{"formula": "C28H15N5", "sg": "P-1", "case": "at 1.5 GPa", "xc": "DFT-LDA", "calculated E_g [eV]": 0.00}
{"formula": "CaIrO3 (calcium iridate)", "sg": "P6322", "case": "+0.5% biaxial strain in the (0001) plane", "xc": "r2SCAN+SOC", "calculated E_g [eV]": 0.00, "lab value": "unstrained CaIrO3 (post-perovskite, Cmcm): band gap = 0.34 eV (resistivity)"}
{"formula": "LaAlSiO", "sg": "P63mc", "xc": "r2SCAN0", "calculated E_g [eV]": 1.77}
{"formula": "In7N3P3As", "sg": "Imm2", "xc": "HSE06 hybrid DFT", "calculated E_g [eV]": 0.00}
{"formula": "alpha-PbO2", "sg": "Pbcn", "case": "-2.4% uniaxial strain along [100]", "xc": "HSE12", "calculated E_g [eV]": 0.46, "lab value": "unstrained PbO2 (β, P42/mnm): optical gap = 1.7 eV"}
{"formula": "Au7Ag2", "sg": "P-31m", "xc": "DFT (PBEsol)", "calculated E_g [eV]": 0.00}
{"formula": "InGa6As7", "sg": "R3", "case": "on the lattice of InGa6P7", "xc": "HISS", "calculated E_g [eV]": 2.12}
{"formula": "D022 zirconium trialuminide", "sg": "I4/mmm", "xc": "GW (G0W0 from PBEsol)", "calculated E_g [eV]": 0.00, "lab value": "ZrAl3 (tetragonal, I4/mmm): band gap = 0 eV (a metal, no gap)"}